First-principles data

r2SCAN predicts that B2 MnNi (space group Pm-3m, #221) has an E_form of -0.3 eV per atom. r2SCAN+rVV10 predicts that InAlSeS2 (space group Cmc21, #36) has an E_form of -1.0 eV per atom. r2SCAN predicts that sodium rhenium oxide (Na5ReO6) (space group C2/m, #12) has an E_form of -1.9 eV per atom. r2SCAN predicts that strontium lanthanum niobium oxide (Sr2LaNbO6) (space group P21/c, #14) has an E_form of -3.3 eV per atom. r2SCAN predicts that iron aluminum boride (Fe5Al2B) (space group I4/mcm, #140) has an E_form of -0.1 eV per atom. HSE06 predicts that barium palladium sulfide (BaPd2S4) (space group P21/m, #11) has an E_form of -1.0 eV per atom. r2SCAN gives gadolinium gold telluride (GdAuTe2) (space group C2/m, #12) an E_form of -1.0 eV per atom. r2SCAN predicts that K3SrNb4O12 (space group Im-3m) has an E_form of -2.9 eV per atom. PBEsol gives Y2Zr2N3 (space group R-3m) an E_form of -1.6 eV per atom. r2SCAN predicts that scandium indium oxide (ScInO3) (space group R-3, #148) has an E_form of -2.8 eV per atom. HSE06 predicts that Bi2SiO5 (bismuth metasilicate) (space group C2/c, #15) has an E_form of -1.8 eV per atom. PBEsol predicts that SrTi2As2O (space group P4/mmm, #123) has an E_form of -1.6 eV per atom. r2SCAN gives palladium platinum silicide (PdPtSi2) (space group P21/m, #11) an E_form of -0.6 eV per atom. r2SCAN predicts that FePt8 intermetallic (space group I4/mmm, #139) has an E_form of -0.2 eV per atom. In the lab, HfCo (Pm-3m) shows a formation enthalpy of -85.6 kJ/mol (298 K, direct synthesis calorimetry). r2SCAN predicts that B2 HfCo has an E_form of -0.4 eV per atom. In experiments on BaCeO3 (perovskite, Pnma), the formation enthalpy is -1688.6 kJ/mol (powder, 298 K, solution calorimetry). HSE06 predicts that cubic perovskite barium cerate has an E_form of -3.2 eV per atom. r2SCAN gives BaMgSi (space group P4/nmm) an E_form of -0.5 eV per atom. r2SCAN predicts that Cs2Te2 (space group Pbam) has an E_form of -1.1 eV per atom. r2SCAN+rVV10 gives Ba2Ge2Te5 (space group Pna21, #33) an E_form of -1.0 eV per atom. HSE06 predicts that HfGeO4 (space group I41/a) has an E_form of -2.7 eV per atom. r2SCAN+D4 gives LaS5 (space group Cmcm) an E_form of -0.7 eV per atom. optB86b-vdW gives tin telluride (Sn2Te3) (space group P-3m1, #164) an E_form of -0.2 eV per atom. r2SCAN gives CoTa6C3S6 (space group C2/m, #12) an E_form of -1.0 eV per atom. r2SCAN gives Gd3NSe3 (space group Pnma) an E_form of -2.1 eV per atom. r2SCAN+U predicts that Ca2FeMoO6 (space group P21/c) has an E_form of -2.5 eV per atom. r2SCAN predicts that neodymium tin iodide (Nd2SnI2) (space group R-3m, #166) has an E_form of -1.4 eV per atom. HSE06 predicts that Ca4Zr3O10 (space group Pbca) has an E_form of -3.4 eV per atom. r2SCAN+U gives titanium vanadium oxide (Ti2VO6) (space group P42/mnm, #136) an E_form of -3.0 eV per atom. r2SCAN gives Sc4IrIn3 intermetallic (space group P4/mmm, #123) an E_form of -0.7 eV per atom. r2SCAN predicts that Ta2Ru5SiB2 (space group P4/mbm) has an E_form of -0.7 eV per atom. r2SCAN predicts that magnesium zinc oxide (MgZn3O4) (space group Cm, #8) has an E_form of -1.9 eV per atom. r2SCAN gives Pr2Au3In5 intermetallic (space group Cmc21, #36) an E_form of -0.7 eV per atom.